Simulation summary

At the HSE06 hybrid DFT level, tetragonal ordered Mg0.5Zn0.5BeS2 (P-42m) (ε_biax = +1% in the (001) plane) (remark: without LO-TO splitting) shows a highest optical phonon frequency at Γ of 557 cm^-1.
According to optB88-vdW, rhombohedral ordered KBr0.5I0.5 (R-3m) (remark: without LO-TO splitting) has a highest optical phonon frequency at Γ of 142 cm^-1.
At the PET-OMat-S (machine-learned potential) level, hexagonal AuAgBa2Sb2 (P-6m2) (remark: without LO-TO splitting) shows a highest optical phonon frequency at Γ of 139 cm^-1.
According to DFT (PBEsol), cubic OsSrCs2O6 (Fm-3m) (remark: without LO-TO splitting) has a highest optical phonon frequency at Γ of 814 cm^-1.
According to DFT (PBEsol), trigonal NbHfSi2C4 (P3m1) (-2.25% equibiaxial strain in (0001), other strain components zero) (remark: without LO-TO splitting) has a highest optical phonon frequency at Γ of 843 cm^-1.
At the HSE06 hybrid DFT level, tetragonal CoMgGe (P4/nmm) (ε_biax = +1.5% in the (001) plane) (remark: without LO-TO splitting) shows a highest optical phonon frequency at Γ of 294 cm^-1.
At the AM05 level, tetragonal potassium niobate (remark: without LO-TO splitting) shows a highest optical phonon frequency at Γ of 611 cm^-1. Experimentally, KNbO3 (orthorhombic perovskite, Amm2) has a highest zone-centre phonon of 600 cm⁻¹ (ceramic, 300 K, Raman).
According to rVV10, trigonal Bi4SnS7 (P-3m1) (+2.4% [11-20] uniaxial strain, lateral dimensions fixed) (remark: without LO-TO splitting) has a highest optical phonon frequency at Γ of 240 cm^-1.
At the r2SCAN meta-GGA level, PbMnF6 (R-3) (on the lattice of PbReF6) (remark: doubtful: it relaxed to a cell whose proportions differ from the given one's by over 8%; without LO-TO splitting) shows a highest optical phonon frequency at Γ of 593 cm^-1.
According to CHGNet 0.3.0 (machine-learned potential), tetragonal CoAgCuBr4 (I-4) (under uniaxial strain of +3% in the [110] direction) (remark: without LO-TO splitting) has a highest optical phonon frequency at Γ of 175 cm^-1.
At the r2SCAN meta-GGA level, trigonal BiSrCsBr6 (P312) (remark: without LO-TO splitting) shows a highest optical phonon frequency at Γ of 159 cm^-1.
At the HSE06 hybrid DFT level, monoclinic ThLaN2I (P2_1/m) (remark: without LO-TO splitting) shows a highest optical phonon frequency at Γ of 616 cm^-1.